Computed values

cadmium chloride, atomically thin sheet / LDA (remark: without LO-TO splitting) / maximum zone-center phonon frequency (no LO-TO splitting): 242 cm⁻¹
rhombohedral ordered Zr$_{1.5}$Hf$_{1.5}$N$_4$ [R$\bar{3}$m] / PBEsol / ρ: 8.283 g/cm³ / mean nearest-neighbour distance: 2.113 Å / unit cell dimension a: 6.387 Å / c-axis lattice parameter: 15.69 Å / average of the 6 shortest interatomic distances from the Hf site: 2.188 Å
SiO2 [Fd-3m], -1.2% uniaxial strain along [001] / B3LYP / computed direct gap E$_g$,dir: 7.320 eV; vs expt.: unstrained SiO2 (P42/mnm): optical gap 8.75 eV (single crystal, 290 K, optical absorption threshold)
Mg2Cd2SeTe3 [R3m] / PBE / single-crystal elastic constant C13: 24.54 GPa / single-crystal elastic constant C33: 61.51 GPa / single-crystal elastic constant C44: 11.32 GPa / Hill-averaged Poisson ratio: 0.340 / polycrystalline longitudinal sound velocity: 3.453 km s⁻¹ / S-wave velocity of the polycrystalline material: 1.699 km s⁻¹
monoclinic InGa$_3$Al$_2$N$_6$ [Cm] / PBEsol / cell volume per atom: 11.7 Å^3/atom
ZrTiSi2 [Pmmn] / PET-OMAD-S (machine-learned potential) (remark: without LO-TO splitting) / maximum zone-center phonon frequency (no LO-TO splitting): 398 cm⁻¹
orthorhombic TaNbSe$_5$ [Pmm2] / MS2 / computed direct gap E$_g$,dir: 0.899 eV
rutile tin dioxide, under 4 GPa pressure / PBE / cell volume per atom: 12.7 Å^3/atom; vs expt.: SnO2 (P42/mnm) at ambient pressure: volume 11.92 Å³/atom (diffraction)